Calculated properties

We ran hybrid DFT (HSE06) on a neutral Pd vacancy (5-fold site) in BaPd2GeAs [I4/mmm] (30-atom cell, from the pure elements) (remark: doubtful: it includes the strain energy of another functional's geometry) and found that its defect formation energy is 1.8 eV.
We ran hybrid DFT (HSE06) on a Va_Ge⁰ center (next to 2 Ge and 2 Si) in ordered Si₀.₅Ge₀.₅ [P-4m2, #115] (64-atom supercell) and found that its maximum spin magnetic moment on a single atom is 0.163 μB.
When a Va_Mg⁰ center (12-fold site) in Mg2 Rh1 Zr1 [P4mm, #99] (32-atom supercell) is calculated with DFT-PBEsol, the density of states N(E) averaged over approximately EF ± 0.4 eV is 0.716 states/eV per atom.
We ran hybrid DFT (HSE06) on a Br_S center (next to 4 Cd) in Cd4 S4 Te1 Zn1 [I-4m2, #119] (1 out of 12) and found that its computed largest energy gap near the Fermi level is 1.062 eV and its computed highest occupied to lowest unoccupied eigenvalue gap is 0.000 eV.
We ran DFT-PBEsol on a (0 1 0) slab of Ge2 Hf1 O8 Sn1 [Cmmm, #65] (9.9 Å thick) and found that its computed minimum direct band gap is 1.401 eV.
When a Snᵢ⁰ center in Nb1 Ni2 Sn2 Y1 [R3m, #160] (24-atom supercell) is calculated with DFT-PBEsol, the computed highest occupied to lowest unoccupied eigenvalue gap is 0.000 eV.
Measurements on Bi1 K1 Mg1 (P4/nmm) find a = 4.881, c = 8.382 Å. When Bi1 K1 Mg1 [P4/nmm, #129] is calculated with DFT (r2SCAN), the a-axis length is 4.894 Å and the c-axis lattice parameter is 8.400 Å.
When GeS2 (phase not stated) is measured, the band gap is 3.4 eV. When germanium disulfide [I-42d, #122] is calculated with N12, the computed largest energy gap near the Fermi level is 2.658 eV and the computed highest occupied to lowest unoccupied eigenvalue gap is 2.658 eV.
We ran hybrid DFT (HSE06) on the (010) surface of AgGaTe2 [P21/c] (8.2 Å film) and found that its EA is 3.7 eV.
When a Mg_Si center in chalcopyrite-type zinc silicon phosphide (1 out of 10) is calculated with WC (remark: doubtful: it includes the strain energy of another functional's geometry), the substitution energy E_sub is 1.8 eV.
When Ba3SrIr4 [Pm] is calculated with PET-OMat-S (machine-learned potential), the ΔEf is -0.2 eV atom⁻¹.
When In2 Ir1 Mg4 Pt1 [P-6m2, #187] is calculated with DFT (r2SCAN), the density of states N(E) averaged over approximately EF ± 0.2 eV is 0.486 states/eV per atom.
When the (100) surface of SrPtZn [P4/nmm] (6.5 Å film) is calculated with DFT (r2SCAN), the mean NN distance is 2.751 Å, the film thickness (nucleus to nucleus) is 4.340 Å and the shortest interatomic distance is 2.501 Å.
When Cd1 Mg2 O6 Sn3 [Cm, #8] is calculated with rev-vdW-DF2, the computed largest energy gap near the Fermi level is 1.473 eV and the computed highest occupied to lowest unoccupied eigenvalue gap is 1.473 eV.
We ran HISS on a (001)-cut slab of Al2 Co1 Y1 (around 14 angstroms thick, outermost aluminum swapped out for gallium) and found that its density of states N(E) averaged over approximately EF ± 0.2 eV is 0.410 states/eV per atom.
When Co2 Ni3 Pd1 [C2/m, #12] is calculated with DFT-PBEsol, the lowest ω_opt(Γ) (< 0 if imaginary) is 124.6 cm-1.
We ran MS-B86bl on a (1 1 0) slab of Se4 Sn3 [C2/m, #12] (11.5 Å thick) (remark: doubtful: the gap is so narrow that the bands may be crossed or inverted) and found that its computed minimum direct band gap is 0.108 eV.
When a (10-10) slab of Mo2 Nb4 W3 [P-3m1, #164] (7.8 Å thick) is calculated with DFT-PBEsol, the work function φ is 4.0 eV.
We ran hybrid DFT (HSE06) on a (11-20) slab of Al2 In3 P1 Sb4 [R3m, #160] (6.6 Å thick) and found that its EA is 4.4 eV.
When In1 Pd12 Zr3 [P4/mmm, #123] is calculated with SG4, the density of states N(E) averaged over approximately EF ± 0.4 eV is 0.204 states/eV per atom.
When Al1 Ca1 O1 Y2 [P4/mmm, #123] is calculated with hybrid DFT (HSE06), the elastic stiffness c33 is 136.1 GPa, the elastic stiffness c44 is 61.05 GPa, the Poisson's ratio from the Hill-averaged bulk and shear moduli is 0.201, the longitudinal sound velocity vl (polycrystalline) is 6.158 km/s, the polycrystalline shear wave velocity is 3.768 km/s and the Debye temperature from elastic constants is 447.1 K.
We ran DFT-PBEsol on Bi1 In2 Ir1 O8 [Cmmm, #65] (remark: not the ground state) and found that its volume per atom is 13 Å3/atom.
We ran PBEsol+SOC on As1 Ca1 H1 Mn1 [P4/nmm, #129] and found that its density of states N(E) averaged over approximately EF ± 0.2 eV is 0.365 states/eV per atom, its maximum spin magnetic moment on a single atom is 1.794 μB and its maximum absolute local orbital moment is 0.028 μB.
We ran DFT (r2SCAN) on the (100) surface of La3Fe2B2N3 [I4/mmm] (3.6 Å film) and found that its mean NN distance is 1.911 Å, its film thickness (nucleus to nucleus) is 2.417 Å and its shortest interatomic distance is 1.403 Å.